Computed values

Task: estimate the GW (G0W0 from LDA) result for B1 lithium chloride ((111) in-plane biaxial strain of +3%, no out-of-plane cell relaxation).
Answer: calculated E_g (direct) 8.762 eV
Measurements on unstrained LiCl (Fm-3m) find a band gap of 9.4 eV.

Task: estimate the PBE+D3(BJ) result for cubic bismuth monoiodide (BiI) [Fm-3m].
Answer: density of states N(E) averaged over approximately E_F ± 0.2 eV 0.839 states/eV per atom, avg. Fermi velocity v_F 10.41 10⁵ m/s and ΔE relative to C2/m 541.9 meV atom⁻¹

Task: estimate the GGA-PBEsol result for tetragonal barium strontium hafnium oxide BaSrHf2O6 [P4/mmm].
Answer: average volume per atom 14.0 A^3/atom

Task: estimate the GGA-PBE result for NbTiReWS8 [Pmm2].
Answer: density of states N(E) averaged over approximately E_F ± 0.4 eV 0.459 states/eV per atom